DFT results

## Gd10Lu3Sc3O24 in R-3
HSE06 results
calculated band gap: 5.12 eV

## Pb3CdRu4O14 in R-3m
r2SCAN results
volumetric mass density: 8.35 g/cm³
energy above the lowest-energy combination of other phases: 7 meV atom⁻¹
cohesive energy: 4.60 eV per atom
density of states at the Fermi level: 0.33 per eV per atom

## CsBa4Si5 in Pmmn
r2SCAN+rVV10 results
volumetric mass density: 3.82 g/cm³
energy above the lowest-energy combination of other phases: 28 meV atom⁻¹
cohesive energy: 3.83 eV per atom
density of states at the Fermi level: 0.57 per eV per atom

## Zr2NiSi4Te2 in I4/mmm
r2SCAN results
formation energy: -0.71 eV per atom

## BeO in Pm-3n
r2SCAN results
atomic volume: 8.3 Å^3/atom
measured: BeO (P63mc): volume 6.90 Å³/atom (diffraction)

## FePd13 in C2/m, (110)-oriented surface
r2SCAN results
workfunction: 4.81 eV

## Fe3Al2Si3 in P-4n2
HSE06 results
calculated minimum vertical gap between the valence and conduction bands: 1.08 eV
measured: Fe3Al2Si3 (P-1): band gap 0.18 eV (polycrystal, Arrhenius plot of resistivity)

## Mo2O5F2 in P1
r2SCAN+U+rVV10 results
formation energy: -2.04 eV per atom